DFT results

## SmBN₂ (R3̄m, rhombohedral)
PBEsol, harmonic results
lowest non-acoustic phonon frequency at Γ using the PBEsol functional (negative values denote imaginary modes): 211 cm-1
highest Γ-point phonon frequency without LO-TO splitting (PBEsol): 1692 cm-1
min ω_ph(q) over cell-doubling q (PBEsol, < 0 if imaginary): 31 cm-1
most negative phonon frequency (PBEsol, 0 if no imaginary modes): 0 cm-1
maximum phonon frequency (PBEsol): 1849 cm-1
average phonon frequency (PBEsol): 482 cm-1

## lithium zinc germanate (Li₂ZnGeO₄) (Pmn2₁, orthorhombic)
DFT-r2SCAN results
ρ: 4.19 g cm⁻³
formation energy with respect to competing phases: -34 meV/atom
cohesive energy (E_coh): 4.53 eV/atom

## K₃TlPb₄O₆ (R3, rhombohedral)
HSE06 with spin-orbit coupling results
uniaxial spin fraction at the CB edge (HSE06): 34 %
CB-edge spin splitting Δ_c from HSE06: 100 meV
bandgap calculated using HSE06 with SOC: 1.90 eV
single-axis spin fraction at the valence band edge in HSE06: 47 %
valence-band-edge spin splitting calculated with HSE06: 0.000 meV
HSE06 Rashba coefficient α_R at the CBM: 0.99 eV Å

## As₂Te₂IBr (P3m1, trigonal)
r2SCAN+rVV10 results
E_form: -0.18 eV/atom

## NaBiBr2F2 (Pmma)
PBE+D3 results
maximum eigenvalue of the hole effective-mass tensor: 20.43 m0
hole DOS mass: 8.17 m0
VB1–VB2 splitting at the VBM: 0.05 eV
minimum energy spacing between the highest and second-highest valence bands near the band edge: 0.00 eV
⟨m*⟩(heavier carrier)/⟨m*⟩(lighter carrier): 2.32
mean effective mass m* of the heavier charge carrier: 2.38 m0

## LiMgGa₂ (I4/mmm, tetragonal), wavelength: 207, thickness: 10
DFT-r2SCAN results
minimum plasma frequency over polarization directions: 7.99 eV
ratio of the second-largest to the largest principal plasma energy: 1
207 nm reflectivity: 75 %
−ε_1/ε_2 at 207 nm: 2.43
L*: 89
a*: 6

## thorium germanate (ThGeO₄) (Cmcm, orthorhombic)
DFT-r2SCAN results
electronic dielectric constant: 3.64
wavenumber of the softest optical phonon: -108 cm-1
highest zone-centre phonon wavenumber with the longitudinal-optical (LO) correction: 827 cm-1

## Ba₂CdBi (Fm3̄m, cubic)
DFT-PBEsol results
Allen–Dynes logarithmic average frequency: 5.5 meV
London penetration depth λ_L in the clean limit: 78 nm
superconducting coherence length in the clean limit: 91 nm
spread of SC gap Δ(k) over the FS: 25 %
twice the first moment of the Eliashberg function α²F(ω): 40 meV²

## gallium phosphate (GaPO₄) (I4̄, tetragonal)
DFT-r2SCAN results
electronic dielectric constant: 2.36
wavenumber of the lowest optical phonon at the Γ point: 139 cm-1
highest zone-centre phonon wavenumber with the longitudinal-optical (LO) correction: 1178 cm-1
observed: GaPO4 (P3121): electronic permittivity = 2.57 (optical)

## CaPdH₂ (P4/mmm, tetragonal)
DFT-r2SCAN results
line resistivity at 8 nm linewidth and 300 K (square cross-section, r2SCAN): 11.0 μΩ cm

## Na₆Pd₂As (P6̄2m, hexagonal)
DFT-r2SCAN results
ρ: 3.67 g cm⁻³
formation energy with respect to competing phases: 158 meV/atom
cohesive energy (E_coh): 2.10 eV/atom
D(E_F): 0.22 per eV per atom

## CaC2-type barium peroxide
r2SCAN+rVV10 results
average volume per atom: 16.3 A^3/atom
observed: volume = 16.33 Å³/atom (diffraction)

## CsLiHf₂S₅ (C2/m, monoclinic)
r2SCAN+rVV10 results
wavenumber of the lowest optical phonon at the Γ point: 16 cm-1
highest zone-centre phonon wavenumber with the longitudinal-optical (LO) correction: 370 cm-1

## AlPO4 (P-43n)
r2SCAN+rVV10 results
magnetization M: 0.00 μB per atom

## NaMnSb (P4/nmm)
DFT-r2SCAN results
magnetization M: 0.00 μB per atom

## ScSF (C2/m, monoclinic)
r2SCAN+D4 results
formation energy with respect to competing phases: 66 meV/atom

## Mg2SbI (P-3m1)
r2SCAN+rVV10 results
remark: or more
maximum eigenvalue of the hole effective-mass tensor: 50 m0

## Cs₃PtAu₂ (P6₃/mmc, hexagonal), wavelength: 1064, thickness: 10
DFT-PBEsol results
b* (yellowness/blueness): 0.00
CIELAB chroma C*_ab: 7
integrated solar absorptance A_sol of an optically flat surface: 64 %
T_vis (daylight, 10 nm thick film): 70 %
width of the hyperbolic energy window: 1.57 eV
polarization contrast in reflectance at 1064 nm: 58 points

## Sc₂Rh₆C (Fm3̄m, cubic)
DFT-PBEsol results
twice the first moment of the Eliashberg function α²F(ω): 159 meV²
Allen–Dynes logarithmic average frequency: 21.4 meV

## NaGe2N3 (Cmc21)
r2SCAN+rVV10 results
E_form: -0.40 eV/atom

## SrTa₂Cl₁₂ (Pa3̄, cubic)
r2SCAN+rVV10 results
magnetization M: 0.00 μB per atom

## ZnSiSb2 (I-42d)
DFT-r2SCAN results
ρ: 5.10 g cm⁻³

## silver orthoborate (Ag₃BO₃) (R32, rhombohedral)
DFT-r2SCAN results
average volume per atom: 13.4 A^3/atom
observed: volume = 13.59 Å³/atom (diffraction)

## Cs2SiH2Cl4 (I4/mmm)
DFT-HSE06 results
computed minimum direct energy gap: 5.68 eV